Calculations on FeCoNi2 in Pmm2 with MS2 (remark: doubtful: it includes the strain energy of another functional's geometry) yield a ΔHf of -0.11 eV atom⁻¹.

With r2SCAN+rVV10, we obtain for SrFeSn2Ge in I4mm a ΔHf of -0.23 eV atom⁻¹.

With PBEsol, we obtain for RbKLiSb in P-6m2 a me* of 0.15 m0.

Calculations on InSnCu2 in P-3m1 (P-3m1 order with 50% unlike pairs) with HSE06 yield a calculated bandgap energy of 0.00 eV.

With r2SCAN+D3(BJ), we obtain for C14H8S2 in P21/c a calculated bandgap energy of 2.80 eV. Experimentally, C14H8S2 (P21/c) has an optical gap of 3.25 eV (powder, absorption edge in diffuse reflectance).

Calculations on SrInAlF6 in P312 with PBEsol yield a reciprocal of the direction-averaged inverse hole effective mass of 1.711 m0, a Voigt–Reuss–Hill shear modulus of 5.85 GPa, a Young's modulus (Voigt–Reuss–Hill average) of 16.56 GPa, a C11 of 66.31 GPa and a C12 of 60.35 GPa.

With PET-OMat-S (machine-learned potential), we obtain for NaAc2RuSe6 in Fm-3m (remark: not the ground state) a ΔHf of -0.92 eV atom⁻¹.

With vdW-DF-cx, we obtain for WSn3S4Se4 in Pm (remark: doubtful: it includes the strain energy of another functional's geometry) a ΔHf of -0.48 eV atom⁻¹.

With r2SCAN, we obtain for ZnIn2GeO6 in R3 an atomic volume of 11.2 A^3/atom.

With r2SCAN, we obtain for CoNiAl3 in Imm2 an a-axis lattice constant of 2.761 Å, a lattice parameter b of 3.652 Å, a lattice constant c of 12.77 Å, a calculated density of 5.122 g/cm³, a mean nearest-neighbor separation of 2.398 Å and a shortest center-to-vertex distance in the Co coordination polyhedron of 2.390 Å.

With PBEsol+DMFT, we obtain for MnFe2Pt2Co5 in P4/mmm a calculated bandgap energy of 0.00 eV.

Calculations on NaLa2O3H in Immm with TASK yield a reciprocal of the direction-averaged inverse hole effective mass of 3.571 m0.

Calculations on TiCo6Ge6 in P6/mmm (-2.25% uniaxial strain along [0001]) with PET-OMat-S (machine-learned potential) yield an atomic volume of 12.9 A^3/atom.

With r2SCAN+D3(BJ), we obtain for CaMgTi4O10 in Amm2 (+1% uniaxial strain along [001], other dimensions held) (remark: doubtful) a me* of 1.35 m0.

Calculations on Ta2Nb2Ru5 in Immm with PET-OMat-S (machine-learned potential) yield a lowest Γ-point phonon frequency excluding acoustic modes (imaginary reported as negative) of 90.18 cm^-1.

With HSE06, we obtain for In5Al3P4Sb4 in R3m (-0.8% biaxial strain in the (0001) plane) an atomic volume of 27.7 A^3/atom.

With HSE06, we obtain for ordered MnSe0.5Te0.5 in Pmmn (remark: not the ground state) a magnetization M of 2.50 μB/atom.

Calculations on LiCa2AgCl6 in R3 (at 2 GPa) with N12 yield a calculated direct band gap of 4.225 eV.

With evGW@r2SCAN, we obtain for Li2TaNbO6 in R3 a calculated bandgap energy of 5.97 eV.

With r2SCAN, we obtain for In3Ga2AlP6 in Pm (at 1.5 GPa) an a-axis lattice constant of 5.650 Å, a lattice parameter b of 3.980 Å, a lattice constant c of 11.98 Å, a calculated density of 4.295 g/cm³, a mean nearest-neighbor separation of 2.393 Å and a shortest center-to-vertex distance in the In coordination polyhedron of 2.507 Å.

With PBEsol, we obtain for Sc3S2 in R-3m a calculated bandgap energy of 0.00 eV.

Calculations on AlB2N3 in Cmc21 with PET-OMAD-S (machine-learned potential) yield an atomic volume of 7.2 A^3/atom.

Calculations on La3Rh2CdGa2 in Amm2 with LDA yield a ΔHf of -0.60 eV atom⁻¹.

With r2SCAN, we obtain for TaAs2 in C2/m (+1.5% uniaxial strain along [010]) an elastic strain energy of 2.501 meV atom⁻¹ and a tension-positive uniaxial stress of 2.972 GPa.